Relaxed structures from a DFT study of interstitial Ti in GeSe (Pnma)

They can include metastable forms and reference structures, such as a clean host or a free molecule. Learned potentials proposed many of the starting structures, and made any amorphous part.

A periodic cell (24 Ge, 24 Se and 1 Ti atoms, charge +1, net moment 1 μB), relaxed in DD-RSH-CAM:
49
Lattice="0 -3.7969 -9.0978 0 -11.3908 0 -10.9665 0 -4.5489" pbc="T T T"
Ge -9.823 -14.278 -13.029
Ge -9.847 -10.503 -12.972
Se -9.415 -8.502 -11.4
Se -9.42 -4.783 -11.415
Se -9.559 -12.37 -11.287
Ge -6.913 -4.579 -11.13
Ge -6.819 -8.458 -10.794
Ge -7.154 -12.261 -10.738
Ge -1.353 -8.593 -9.589
Ge -1.336 -4.825 -9.563
Ge -1.387 -12.415 -9.534
Se -7.217 -6.494 -9.27
Se -7.169 -2.822 -9.204
Se -7.138 -10.402 -9.114
Se -3.828 -12.423 -9.007
Se -3.804 -8.635 -9.008
Se -3.8 -4.846 -9.025
Ge -9.621 -6.677 -8.564
Ge -9.651 -2.822 -8.555
Ge -9.535 -10.344 -8.368
Ge -4.091 -10.54 -7.301
Ge -3.972 -6.747 -7.316
Ge -4.171 -2.962 -7.343
Se -1.469 -6.633 -6.853
Se -9.352 -4.759 -6.936
Se -9.264 -12.331 -6.826
Se -1.557 -10.534 -6.818
Se -9.048 -8.394 -6.788
Ge -6.859 -4.775 -6.706
Se -1.654 -2.882 -6.736
Ge -6.719 -7.399 -6.308
Ge -6.794 -12.35 -6.143
Ge -0.623 -8.531 -5.358
Ge -1.257 -12.37 -5.062
Ge -1.211 -4.769 -5.09
Se -3.471 -8.688 -4.596
Se -7.174 -2.955 -4.628
Se -3.765 -12.44 -4.512
Se -3.702 -4.84 -4.527
Se -7.297 -10.55 -4.419
Se -7.289 -6.442 -4.058
Ge -9.645 -2.825 -4.1
Ti -5.885 -8.508 -3.942
Ge -4.024 -10.564 -2.872
Ge -3.981 -6.732 -2.934
Ge -4.129 -2.951 -2.825
Se -1.649 -10.521 -2.16
Se -1.656 -6.73 -2.163
Se -1.653 -2.916 -2.17

A periodic cell (24 Ge, 24 Se and 1 Ti atoms, net moment 2 μB), relaxed in DD-RSH-CAM:
49
Lattice="0 -3.7969 -9.0978 0 -11.3908 0 -10.9665 0 -4.5489" pbc="T T T"
Ge -9.717 -14.173 -13.063
Ge -9.583 -6.592 -13.058
Se -9.111 -12.31 -11.445
Se -9.219 -8.473 -11.351
Se -9.235 -4.649 -11.409
Ge -6.602 -12.294 -10.765
Ge -6.781 -4.594 -10.72
Ge -6.747 -8.462 -10.622
Ge -1.318 -12.347 -9.623
Se -3.805 -12.481 -9.074
Se -7.162 -6.492 -9.051
Se -3.772 -4.916 -9.115
Se -3.779 -8.642 -9.04
Se -7.088 -2.743 -9.048
Se -7.128 -10.151 -8.786
Ge -9.601 -2.768 -8.577
Ge -9.677 -6.541 -8.524
Ge -9.604 -10.284 -8.449
Ge -4.236 -10.587 -7.443
Ge -4.035 -3.045 -7.402
Ge -4.116 -6.769 -7.334
Se -1.48 -3.113 -7.008
Se -9.312 -12.285 -6.868
Se -9.347 -4.629 -6.859
Se -9.414 -8.351 -6.763
Se -1.661 -10.537 -6.659
Se -1.594 -6.79 -6.7
Ge -6.875 -8.355 -6.484
Ge -6.829 -12.346 -6.391
Ge -6.841 -4.64 -6.267
Ge -1.008 -12.697 -5.303
Ge -0.93 -8.595 -5.051
Ge -1.254 -4.859 -5.106
Se -3.546 -12.782 -4.81
Se -7.242 -10.369 -4.831
Se -7.175 -6.51 -4.604
Se -7.13 -2.744 -4.583
Se -4.247 -8.323 -4.534
Se -3.752 -4.816 -4.501
Ti -2.943 -10.437 -4.275
Ge -9.579 -6.573 -3.978
Ge -5.359 -10.253 -3.167
Ge -4.102 -2.895 -2.886
Ge -4.233 -6.568 -2.75
Se -1.626 -2.958 -2.256
Se -1.529 -10.473 -2.159
Se -1.718 -6.731 -2.249
Ge -1.286 -4.838 -0.561
Ge -1.287 -1.066 -0.579

A periodic cell (24 Ge, 24 Se and 1 Ti atoms, charge -1, net moment 1 μB), relaxed in DD-RSH-CAM with forces of up to 0.14 eV/Å left:
49
Lattice="0 -3.7969 -9.0978 0 -11.3908 0 -10.9665 0 -4.5489" pbc="T T T"
Se -9.062 -12.292 -11.5
Se -9.173 -8.439 -11.465
Se -9.205 -4.646 -11.47
Ge -6.599 -12.291 -10.76
Ge -6.745 -8.467 -10.654
Ge -6.776 -4.614 -10.736
Ge -1.334 -12.334 -9.573
Ge -1.324 -4.914 -9.599
Se -3.815 -12.476 -9.051
Se -7.202 -6.523 -9.096
Se -3.801 -4.94 -9.069
Se -7.099 -2.756 -9.054
Se -3.793 -8.653 -9.009
Se -7.259 -10.166 -8.86
Ge -9.784 -6.601 -8.578
Ge -9.611 -2.793 -8.524
Ge -9.711 -10.234 -8.446
Ge -4.145 -10.599 -7.371
Ge -4.026 -3.045 -7.371
Ge -4.084 -6.795 -7.268
Se -1.469 -3.133 -7.016
Se -9.334 -12.285 -6.836
Se -9.453 -8.346 -6.769
Se -9.332 -4.62 -6.797
Se -1.626 -10.536 -6.645
Se -1.579 -6.867 -6.599
Ge -6.828 -12.325 -6.473
Ge -6.88 -8.337 -6.541
Ge -6.826 -4.627 -6.325
Ge -1.022 -12.69 -5.338
Ge -1.262 -4.876 -5.108
Se -7.204 -10.363 -4.876
Se -3.522 -12.736 -4.799
Ge -0.95 -8.564 -4.745
Se -7.13 -6.513 -4.663
Se -7.011 -2.717 -4.63
Se -4.315 -8.335 -4.544
Se -3.77 -4.8 -4.518
Ti -2.879 -10.385 -4.212
Ge -9.472 -2.768 -4.109
Ge -9.638 -10.369 -4.011
Ge -9.537 -6.543 -4.035
Ge -5.368 -10.249 -3.177
Ge -4.119 -2.883 -2.899
Ge -4.276 -6.561 -2.773
Se -1.747 -6.749 -2.255
Se -1.646 -2.958 -2.24
Se -1.561 -10.505 -2.051
Ge -1.313 -4.836 -0.546

A periodic cell (24 Ge, 24 Se and 1 Ti atoms, charge +2, net moment 2 μB), relaxed in DD-RSH-CAM with forces of up to 0.12 eV/Å left:
49
Lattice="0 -3.7969 -9.0978 0 -11.3908 0 -10.9665 0 -4.5489" pbc="T T T"
Ge -9.799 -14.328 -13.077
Ge -9.696 -6.585 -13.112
Se -9.327 -12.309 -11.472
Se -9.299 -8.524 -11.417
Se -9.292 -4.732 -11.381
Ge -6.816 -4.707 -10.709
Ge -6.675 -12.246 -10.592
Ge -6.557 -8.477 -10.548
Ge -1.336 -12.306 -9.604
Ge -1.334 -4.886 -9.569
Se -3.844 -12.463 -9.154
Se -3.893 -8.598 -9.067
Se -7.207 -2.788 -9.058
Se -7.181 -6.573 -8.98
Se -3.859 -4.85 -8.976
Se -7.106 -10.362 -8.929
Ge -9.673 -6.643 -8.508
Ge -9.691 -2.787 -8.501
Ge -9.665 -10.422 -8.39
Ge -4.229 -10.58 -7.47
Ge -4.162 -2.898 -7.363
Ge -4.144 -6.763 -7.276
Se -1.57 -10.484 -7.046
Se -9.388 -4.697 -6.89
Se -9.314 -12.333 -6.791
Se -9.372 -8.463 -6.785
Se -1.547 -6.593 -6.834
Se -1.587 -2.954 -6.849
Ge -6.851 -8.375 -6.297
Ge -6.782 -12.336 -6.235
Ge -6.848 -4.667 -6.222
Ge -0.555 -12.474 -5.592
Ge -0.519 -8.421 -5.566
Ge -1.287 -4.756 -5.045
Se -7.29 -10.357 -4.67
Se -7.255 -6.554 -4.553
Se -3.782 -4.779 -4.579
Se -3.982 -12.239 -4.455
Se -3.976 -8.67 -4.484
Se -7.188 -2.803 -4.528
Ti -2.037 -10.445 -4.434
Ge -9.772 -6.603 -4.067
Ge -5.156 -10.44 -3.126
Ge -4.179 -6.691 -2.888
Ge -4.191 -2.843 -2.9
Se -1.724 -6.71 -2.275
Se -1.705 -2.844 -2.285
Se -1.571 -10.513 -1.997
Ge -1.4 -4.777 -0.636

A periodic cell (24 Ge, 24 Se and 1 Ti atoms), relaxed in DD-RSH-CAM:
49
Lattice="0 -3.7969 -9.0978 0 -11.3908 0 -10.9665 0 -4.5489" pbc="T T T"
Se -9.411 -12.385 -11.521
Se -9.437 -8.58 -11.479
Se -9.386 -4.767 -11.475
Ge -6.926 -12.368 -10.992
Ge -6.947 -8.549 -11.016
Ge -6.891 -4.686 -10.963
Ge -1.392 -8.518 -9.479
Ge -1.448 -4.884 -9.385
Ge -1.52 -12.468 -9.269
Se -7.224 -10.437 -9.31
Se -7.153 -6.644 -9.26
Se -7.233 -2.838 -9.257
Se -3.99 -4.694 -9.203
Se -4.062 -12.317 -9.124
Se -3.907 -8.566 -9.101
Ge -9.671 -2.874 -8.594
Ge -9.517 -10.398 -8.434
Ge -9.295 -6.719 -8.19
Ge -4.16 -6.593 -7.468
Ge -4.311 -2.839 -7.482
Ge -4.314 -10.427 -7.421
Se -1.682 -6.557 -7.145
Se -1.805 -2.794 -6.989
Se -9.219 -12.336 -6.905
Se -1.823 -10.522 -6.923
Se -9.124 -4.714 -6.809
Se -8.897 -8.626 -6.701
Ge -6.711 -12.361 -6.207
Ge -6.408 -8.599 -6.059
Ge -6.62 -4.717 -6.118
Ge -1.578 -12.432 -5.275
Ge -1.193 -4.942 -5.196
Ti -1.127 -9.822 -4.618
Se -3.52 -8.676 -4.637
Se -3.933 -12.522 -4.491
Se -7.083 -10.501 -4.483
Se -3.647 -4.903 -4.49
Se -7.146 -2.832 -4.491
Se -7.047 -6.619 -4.44
Ge -0.729 -7.274 -4.208
Ge -9.644 -10.489 -4.131
Ge -9.595 -6.686 -4.106
Ge -9.679 -2.87 -4.058
Ge -4.1 -10.473 -2.913
Ge -4.111 -6.855 -2.926
Ge -4.1 -3.047 -2.787
Se -1.698 -10.446 -2.19
Se -1.641 -2.886 -2.105
Se -1.718 -6.755 -1.985

A periodic cell (24 Ge, 24 Se and 1 Ti atoms, net moment 2 μB), relaxed in DD-RSH-CAM:
49
Lattice="0 -3.7969 -9.0978 0 -11.3908 0 -10.9665 0 -4.5489" pbc="T T T"
Se -9.396 -12.353 -11.502
Se -9.389 -4.756 -11.467
Se -9.432 -8.585 -11.437
Ge -6.907 -12.351 -10.969
Ge -6.932 -8.54 -10.977
Ge -6.884 -4.683 -10.962
Ge -1.382 -8.526 -9.496
Ge -1.458 -4.905 -9.391
Ge -1.543 -12.517 -9.308
Se -7.179 -10.439 -9.273
Se -7.213 -2.841 -9.255
Se -4.083 -12.346 -9.188
Se -7.139 -6.639 -9.241
Se -4.003 -4.785 -9.2
Se -3.892 -8.569 -9.114
Ge -9.654 -2.865 -8.561
Ge -9.462 -10.428 -8.401
Ge -9.312 -6.701 -8.219
Ge -4.359 -2.879 -7.548
Ge -4.27 -10.475 -7.446
Ge -4.138 -6.648 -7.436
Se -1.665 -6.577 -7.098
Se -1.857 -2.841 -7.129
Se -1.815 -10.572 -6.973
Se -9.164 -12.35 -6.865
Se -9.112 -4.713 -6.805
Se -8.929 -8.613 -6.712
Ge -6.666 -12.337 -6.154
Ge -6.619 -4.704 -6.125
Ge -6.418 -8.545 -6.031
Ge -1.51 -12.539 -5.37
Ge -1.225 -4.852 -5.189
Ti -1.062 -9.737 -4.614
Se -3.619 -8.666 -4.565
Se -3.872 -12.506 -4.544
Se -7.1 -10.469 -4.454
Se -3.678 -4.882 -4.519
Se -7.15 -2.834 -4.483
Se -7.05 -6.605 -4.433
Ge -0.768 -7.16 -4.232
Ge -9.654 -10.463 -4.103
Ge -9.615 -6.663 -4.09
Ge -9.689 -2.872 -4.03
Ge -4.148 -10.502 -2.893
Ge -4.166 -6.811 -2.915
Ge -4.074 -3.022 -2.82
Se -1.736 -10.489 -2.139
Se -1.629 -2.904 -2.132
Se -1.752 -6.749 -2.002

A periodic cell (24 Ge, 24 Se and 1 Ti atoms, charge +1, net moment 3 μB), relaxed in DD-RSH-CAM with forces of up to 0.10 eV/Å left:
49
Lattice="0 -3.7969 -9.0978 0 -11.3908 0 -10.9665 0 -4.5489" pbc="T T T"
Ge -9.894 -10.494 -13.103
Ge -9.79 -14.284 -13.041
Se -9.366 -8.527 -11.519
Se -9.484 -12.325 -11.389
Se -9.433 -4.805 -11.391
Ge -6.916 -4.636 -11.073
Ge -7.062 -12.263 -10.817
Ge -6.829 -8.459 -10.81
Ge -1.367 -12.377 -9.527
Ge -1.38 -8.551 -9.546
Ge -1.367 -4.817 -9.506
Se -7.168 -2.786 -9.256
Se -7.217 -10.403 -9.167
Se -7.175 -6.583 -9.179
Se -3.831 -12.363 -9.006
Se -3.847 -8.608 -8.977
Se -3.853 -4.803 -9.025
Ge -9.667 -10.452 -8.48
Ge -9.602 -6.64 -8.544
Ge -9.63 -2.811 -8.525
Ge -4.163 -2.9 -7.364
Ge -4.077 -10.491 -7.255
Ge -4.086 -6.702 -7.288
Se -9.236 -4.718 -6.895
Se -9.243 -12.318 -6.819
Se -1.542 -10.5 -6.819
Se -9.267 -8.544 -6.838
Se -1.555 -6.636 -6.824
Se -1.674 -2.89 -6.758
Ge -6.822 -8.098 -6.579
Ge -6.757 -4.665 -6.239
Ge -6.762 -12.24 -6.124
Ge -0.611 -8.551 -5.394
Ge -1.242 -12.388 -5.089
Ge -1.242 -4.774 -5.087
Se -7.317 -6.543 -4.583
Se -3.733 -12.411 -4.51
Se -3.728 -4.818 -4.533
Se -7.167 -2.805 -4.54
Se -3.308 -8.613 -4.384
Se -7.276 -10.553 -4.311
Ti -5.734 -8.546 -4.07
Ge -9.704 -2.798 -4.106
Ge -4.115 -2.927 -2.853
Ge -4.005 -10.6 -2.765
Ge -4.016 -6.588 -2.769
Se -1.606 -10.513 -2.119
Se -1.617 -6.663 -2.119
Se -1.666 -2.889 -2.143

A periodic cell (24 Ge, 24 Se and 1 Ti atoms), relaxed in DD-RSH-CAM with forces of up to 0.10 eV/Å left:
49
Lattice="0 -3.7969 -9.0978 0 -11.3908 0 -10.9665 0 -4.5489" pbc="T T T"
Se -9.505 -4.668 -11.56
Se -9.412 -8.474 -11.524
Se -9.502 -12.332 -11.426
Ge -7.001 -4.671 -11.272
Ge -7.084 -12.32 -10.84
Ge -6.892 -8.535 -10.827
Ge -1.424 -4.701 -9.576
Ge -1.444 -12.398 -9.495
Ge -1.45 -8.5 -9.477
Se -7.492 -6.503 -9.356
Se -7.206 -2.857 -9.293
Se -7.271 -10.445 -9.194
Se -3.916 -4.781 -9.094
Se -3.924 -12.352 -9.007
Se -3.909 -8.543 -8.919
Ge -9.632 -2.858 -8.486
Ge -9.708 -10.504 -8.396
Ge -9.862 -6.723 -8.419
Ge -4.326 -2.925 -7.394
Ge -4.14 -10.464 -7.249
Ge -3.97 -6.626 -7.189
Ge -6.758 -5.343 -7.137
Se -1.614 -10.523 -6.871
Se -9.238 -4.815 -6.871
Se -9.173 -12.36 -6.769
Se -9.162 -8.536 -6.78
Se -1.467 -6.615 -6.823
Se -1.797 -2.872 -6.745
Ge -6.763 -7.778 -6.314
Ge -6.634 -12.411 -6.043
Ge -0.551 -8.596 -5.431
Ge -1.351 -12.348 -5.105
Ge -1.215 -4.719 -5.104
Se -3.835 -12.375 -4.489
Se -3.359 -8.512 -4.48
Se -3.685 -4.793 -4.512
Se -7.1 -2.847 -4.454
Se -7.159 -10.518 -4.336
Se -7.108 -6.481 -4.174
Ge -9.596 -2.726 -4.23
Ge -9.738 -10.363 -4.145
Ti -5.666 -8.554 -3.987
Ge -9.663 -6.69 -4.03
Ge -4.126 -2.896 -2.851
Ge -3.992 -6.601 -2.832
Ge -4.253 -10.699 -2.582
Se -1.752 -10.433 -2.191
Se -1.652 -6.635 -2.05
Se -1.674 -2.863 -2.132

A periodic cell (24 Ge, 24 Se and 1 Ti atoms, net moment 2 μB), relaxed in DD-RSH-CAM:
49
Lattice="0 -3.7969 -9.0978 0 -11.3908 0 -10.9665 0 -4.5489" pbc="T T T"
Ge -9.714 -10.49 -13.103
Se -9.429 -8.503 -11.502
Se -9.508 -4.695 -11.522
Se -9.543 -12.35 -11.393
Ge -7.001 -4.637 -11.313
Ge -7.125 -12.317 -10.834
Ge -6.906 -8.531 -10.841
Ge -1.441 -12.383 -9.47
Ge -1.396 -8.51 -9.478
Ge -1.395 -4.74 -9.538
Se -7.488 -6.489 -9.407
Se -7.209 -2.845 -9.283
Se -7.235 -10.442 -9.178
Se -3.913 -12.357 -9.015
Se -3.866 -4.823 -9.016
Se -3.865 -8.56 -8.913
Ge -9.874 -6.677 -8.478
Ge -9.63 -2.85 -8.506
Ge -9.635 -10.46 -8.408
Ge -4.302 -2.924 -7.378
Ge -4.15 -10.49 -7.256
Ge -3.959 -6.703 -7.167
Ge -6.773 -5.324 -7.18
Se -9.246 -4.808 -6.902
Se -9.212 -12.352 -6.778
Se -1.624 -10.523 -6.838
Se -9.186 -8.489 -6.826
Se -1.462 -6.61 -6.821
Se -1.773 -2.837 -6.745
Ge -6.795 -7.755 -6.398
Ge -6.712 -12.38 -6.068
Ge -0.618 -8.576 -5.386
Ge -1.319 -12.346 -5.085
Ge -1.206 -4.702 -5.111
Se -3.811 -12.389 -4.465
Se -3.658 -4.792 -4.513
Se -7.115 -2.837 -4.458
Se -7.244 -10.519 -4.398
Se -3.329 -8.523 -4.434
Se -7.192 -6.474 -4.248
Ge -9.589 -2.753 -4.199
Ge -9.778 -10.404 -4.086
Ti -5.713 -8.547 -4.002
Ge -3.952 -6.6 -2.806
Ge -4.113 -2.94 -2.832
Ge -4.169 -10.657 -2.66
Se -1.725 -10.456 -2.144
Se -1.598 -6.632 -2.055
Se -1.654 -2.873 -2.12

A periodic cell (24 Ge, 24 Se and 1 Ti atoms, charge -1, net moment 1 μB), relaxed in DD-RSH-CAM:
49
Lattice="0 -3.7969 -9.0978 0 -11.3908 0 -10.9665 0 -4.5489" pbc="T T T"
Se -9.433 -12.39 -11.622
Se -9.423 -8.552 -11.582
Se -9.387 -4.844 -11.535
Ge -7.017 -8.599 -10.929
Ge -6.967 -4.629 -10.794
Ge -7.06 -12.473 -10.714
Ge -1.45 -4.759 -9.382
Se -3.966 -8.502 -9.345
Ge -1.425 -8.413 -9.309
Ge -1.518 -12.362 -9.211
Se -7.481 -10.453 -9.207
Se -7.239 -6.674 -9.193
Se -4.076 -12.298 -9.112
Se -3.994 -4.586 -9.098
Se -7.702 -2.928 -9.114
Ge -10.368 -3.175 -8.613
Ge -9.78 -10.41 -8.261
Ge -9.379 -6.768 -8.071
Ge -4.223 -6.61 -7.575
Ge -4.216 -10.318 -7.506
Se -1.732 -6.616 -7.32
Ge -4.134 -2.702 -7.306
Se -1.762 -10.317 -7.172
Se -1.601 -2.753 -7.001
Se -9.383 -12.381 -6.833
Se -8.998 -8.666 -6.581
Se -9.071 -4.905 -6.547
Ge -6.892 -12.338 -6.315
Ge -6.573 -4.82 -6.076
Ge -6.431 -8.609 -5.982
Ge -0.352 -12.605 -5.423
Ge -1.1 -5.146 -5.263
Ti -1.414 -10.248 -4.651
Se -3.425 -12.16 -4.597
Se -3.652 -8.642 -4.612
Se -3.51 -4.783 -4.566
Se -7.11 -10.547 -4.455
Se -7.042 -2.817 -4.547
Ge -0.754 -7.51 -4.281
Se -6.918 -6.676 -4.296
Ge -9.504 -6.56 -4.328
Ge -9.687 -10.587 -4.191
Ge -9.549 -2.876 -4.18
Ge -3.893 -2.751 -2.994
Ge -4.198 -10.464 -2.896
Ge -4.022 -6.71 -2.932
Se -1.766 -10.362 -2.074
Se -1.638 -6.744 -2.104
Se -1.56 -2.772 -2.113

A periodic cell (24 Ge, 24 Se and 1 Ti atoms, charge -2), relaxed in DD-RSH-CAM:
49
Lattice="0 -3.7969 -9.0978 0 -11.3908 0 -10.9665 0 -4.5489" pbc="T T T"
Se -9.396 -12.277 -11.617
Se -9.47 -8.458 -11.517
Se -9.452 -4.649 -11.531
Ge -6.999 -4.565 -10.865
Ge -7.018 -12.358 -10.774
Ge -7.094 -8.509 -10.835
Ge -1.423 -8.482 -9.525
Se -3.998 -8.629 -9.429
Se -4.134 -4.756 -9.433
Se -4.061 -12.279 -9.156
Se -7.578 -10.428 -9.153
Ge -1.565 -4.797 -9.243
Se -7.561 -2.817 -9.17
Se -7.293 -6.543 -9.148
Ge -10.19 -3.395 -8.969
Ge -1.518 -12.447 -8.858
Ge -9.855 -10.769 -8.36
Ge -9.427 -6.676 -8.012
Ge -4.387 -6.671 -7.765
Ge -4.41 -2.892 -7.609
Ge -4.179 -10.337 -7.47
Se -1.894 -6.7 -7.359
Se -1.709 -10.374 -7.092
Se -1.992 -2.91 -7.077
Se -9.204 -12.308 -6.573
Se -8.963 -8.497 -6.469
Se -9.185 -4.74 -6.537
Ge -6.741 -12.197 -6.181
Ge -6.668 -4.712 -6.069
Ge -6.543 -8.419 -5.943
Ge -0.124 -12.605 -5.309
Ge -1.237 -5.275 -5.347
Se -3.472 -8.747 -4.665
Se -3.352 -12.181 -4.522
Ti -1.41 -10.355 -4.535
Se -3.57 -4.882 -4.544
Se -7.05 -2.74 -4.482
Ge -9.553 -10.484 -4.33
Se -6.99 -10.372 -4.327
Ge -0.751 -7.611 -4.298
Ge -9.483 -6.491 -4.333
Se -6.904 -6.51 -4.222
Ge -9.598 -2.81 -4.146
Ge -4.018 -10.444 -2.864
Ge -3.93 -6.816 -2.908
Ge -3.799 -2.788 -2.924
Se -1.454 -2.818 -2.174
Se -1.595 -10.426 -2.066
Se -1.574 -6.862 -2.071

A periodic cell (24 Ge, 24 Se and 1 Ti atoms, charge -2), relaxed in DD-RSH-CAM with forces of up to 0.13 eV/Å left:
49
Lattice="0 -3.7969 -9.0978 0 -11.3908 0 -10.9665 0 -4.5489" pbc="T T T"
Se -9.391 -12.374 -11.601
Se -9.145 -4.596 -11.594
Se -9.385 -8.447 -11.534
Ge -6.946 -8.509 -10.941
Ge -6.651 -4.57 -10.729
Ge -7.014 -12.406 -10.637
Ge -1.492 -8.53 -9.527
Ge -1.425 -4.843 -9.388
Ge -10.046 -3.905 -9.412
Se -4.02 -8.584 -9.287
Se -7.467 -10.35 -9.163
Se -7.197 -6.575 -9.222
Se -4.004 -4.649 -9.101
Ge -1.483 -12.359 -9
Se -4.034 -12.331 -9.016
Se -7.469 -2.884 -9.03
Ge -9.518 -6.266 -8.287
Ge -9.753 -10.363 -8.173
Ge -4.245 -6.668 -7.553
Ge -4.221 -10.359 -7.387
Se -1.72 -6.69 -7.357
Ge -4.171 -2.785 -7.283
Se -1.748 -10.381 -7.044
Se -1.609 -2.863 -7.031
Se -9.218 -12.296 -6.766
Se -9.21 -8.49 -6.601
Ge -6.763 -12.226 -6.255
Se -9.296 -4.68 -6.332
Ge -6.686 -8.48 -6.209
Ge -6.757 -4.664 -6.101
Ge -0.205 -12.968 -5.377
Ge -1.352 -5.424 -5.278
Se -3.619 -8.702 -4.586
Se -3.675 -4.859 -4.565
Se -3.488 -12.215 -4.51
Ti -1.429 -10.441 -4.541
Se -6.971 -10.34 -4.507
Se -7.006 -2.712 -4.45
Ge -9.502 -10.403 -4.422
Se -7.014 -6.625 -4.433
Ge -9.587 -6.422 -4.316
Ge -0.845 -7.66 -4.205
Ge -9.534 -2.817 -4.173
Ge -4.182 -6.786 -2.927
Ge -3.962 -2.804 -2.908
Ge -4.196 -10.461 -2.834
Se -1.588 -2.846 -2.159
Se -1.787 -6.82 -2.065
Se -1.744 -10.378 -1.993

A periodic cell (24 Ge and 24 Se atoms), relaxed in HSE06:
48
Lattice="0 -3.7969 -9.0978 0 -11.3908 0 -10.9665 0 -4.5489" pbc="T T T"
Ge -9.635 -14.206 -13.088
Ge -9.625 -10.402 -13.087
Ge -9.629 -6.617 -13.083
Se -9.275 -12.298 -11.419
Se -9.265 -8.508 -11.41
Se -9.289 -4.71 -11.415
Ge -6.804 -12.276 -10.784
Ge -6.789 -8.476 -10.772
Ge -6.819 -4.676 -10.794
Ge -1.335 -12.374 -9.627
Ge -1.338 -8.579 -9.631
Ge -1.337 -4.786 -9.615
Se -3.802 -12.398 -9.058
Se -7.152 -10.389 -9.11
Se -3.807 -8.608 -9.053
Se -7.158 -6.578 -9.112
Se -7.167 -2.791 -9.116
Se -3.809 -4.817 -9.048
Ge -9.63 -10.409 -8.562
Ge -9.635 -6.61 -8.565
Ge -9.643 -2.816 -8.562
Ge -4.154 -10.513 -7.381
Ge -4.136 -6.721 -7.372
Ge -4.132 -2.919 -7.382
Se -9.309 -12.308 -6.882
Se -9.311 -8.5 -6.884
Se -9.306 -4.707 -6.885
Se -1.674 -10.48 -6.767
Se -1.658 -6.692 -6.763
Se -1.66 -2.879 -6.761
Ge -6.84 -12.271 -6.265
Ge -6.842 -8.475 -6.273
Ge -6.836 -4.672 -6.268
Ge -1.319 -12.366 -5.091
Ge -1.323 -8.583 -5.087
Ge -1.322 -4.781 -5.091
Se -7.177 -10.38 -4.593
Se -7.17 -6.584 -4.597
Se -7.175 -2.786 -4.592
Se -3.785 -12.403 -4.506
Se -3.788 -8.608 -4.508
Se -3.787 -4.804 -4.514
Ge -4.131 -10.511 -2.833
Ge -4.142 -6.715 -2.847
Ge -4.14 -2.916 -2.841
Se -1.667 -10.484 -2.2
Se -1.68 -6.684 -2.206
Se -1.674 -2.886 -2.203

A periodic cell (24 Ge and 24 Se atoms), relaxed in DD-RSH-CAM:
48
Lattice="0 -3.7969 -9.0978 0 -11.3908 0 -10.9665 0 -4.5489" pbc="T T T"
Ge -9.638 -14.206 -13.089
Ge -9.621 -10.409 -13.085
Ge -9.632 -6.619 -13.082
Se -9.268 -12.303 -11.414
Se -9.252 -8.511 -11.409
Se -9.278 -4.712 -11.413
Ge -6.791 -12.279 -10.794
Ge -6.771 -8.482 -10.784
Ge -6.795 -4.676 -10.797
Ge -1.326 -12.379 -9.623
Ge -1.325 -8.586 -9.618
Ge -1.317 -4.79 -9.624
Se -7.148 -10.393 -9.109
Se -3.804 -8.61 -9.054
Se -7.149 -6.585 -9.114
Se -7.165 -2.793 -9.114
Se -3.801 -12.412 -9.05
Se -3.792 -4.812 -9.049
Ge -9.634 -10.411 -8.569
Ge -9.633 -6.615 -8.569
Ge -9.649 -2.821 -8.562
Ge -4.158 -10.52 -7.376
Ge -4.149 -6.72 -7.374
Ge -4.146 -2.928 -7.368
Se -9.315 -12.306 -6.884
Se -9.303 -8.507 -6.888
Se -9.307 -4.715 -6.88
Se -1.67 -10.484 -6.765
Se -1.664 -6.699 -6.761
Se -1.66 -2.888 -6.763
Ge -6.837 -12.274 -6.276
Ge -6.828 -8.478 -6.273
Ge -6.827 -4.678 -6.279
Ge -1.307 -12.376 -5.088
Ge -1.312 -8.586 -5.081
Ge -1.306 -4.788 -5.09
Se -7.169 -10.386 -4.594
Se -7.158 -6.584 -4.596
Se -7.17 -2.79 -4.596
Se -3.781 -12.408 -4.508
Se -3.787 -8.613 -4.512
Se -3.78 -4.815 -4.502
Ge -4.141 -10.52 -2.83
Ge -4.149 -6.727 -2.834
Ge -4.14 -2.922 -2.831
Se -1.664 -10.489 -2.201
Se -1.672 -6.687 -2.203
Se -1.664 -2.899 -2.205

A periodic cell (24 Ge, 24 Se and 1 Ti atoms, net moment 2 μB), relaxed in HSE06:
49
Lattice="0 -3.7969 -9.0978 0 -11.3908 0 -10.9665 0 -4.5489" pbc="T T T"
Ge -9.647 -14.109 -12.98
Ge -9.6 -10.438 -13.007
Se -9.258 -8.401 -11.422
Se -9.173 -4.63 -11.393
Se -9.117 -12.243 -11.302
Ti -6.705 -11.206 -11.322
Ge -6.731 -4.602 -10.695
Ge -6.86 -8.235 -10.55
Ge -1.451 -12.314 -9.512
Ge -1.405 -8.519 -9.534
Ge -1.381 -4.807 -9.526
Se -3.862 -4.76 -9.073
Se -3.919 -12.359 -9.047
Se -7.213 -10.243 -8.996
Se -3.879 -8.551 -9.023
Se -7.142 -2.893 -8.788
Se -7.297 -6.596 -8.72
Ge -9.678 -10.382 -8.546
Ge -9.62 -2.864 -8.494
Ge -9.782 -6.617 -8.384
Ge -4.194 -2.891 -7.392
Ge -4.157 -10.462 -7.338
Ge -4.157 -6.657 -7.347
Se -9.377 -12.275 -6.876
Se -1.612 -10.461 -6.869
Se -1.63 -6.565 -6.872
Se -9.532 -8.54 -6.76
Se -1.66 -2.857 -6.808
Se -9.516 -4.7 -6.706
Ge -7.013 -8.329 -6.573
Ge -6.975 -4.534 -6.52
Ge -6.893 -12.3 -6.404
Ge -0.985 -8.494 -5.315
Ge -1.186 -12.337 -5.181
Ge -1.263 -4.727 -5.122
Se -7.253 -10.316 -4.796
Se -3.484 -8.5 -4.666
Se -7.182 -6.597 -4.65
Se -7.124 -2.735 -4.683
Se -3.669 -12.398 -4.591
Se -3.75 -4.768 -4.499
Ge -9.55 -2.706 -4.016
Ge -3.823 -10.422 -3.157
Ge -4.088 -6.721 -2.972
Ge -4.148 -2.863 -2.81
Ge -6.232 -9.919 -2.586
Se -1.643 -10.448 -2.13
Se -1.766 -6.641 -2.113
Se -1.691 -2.864 -2.146
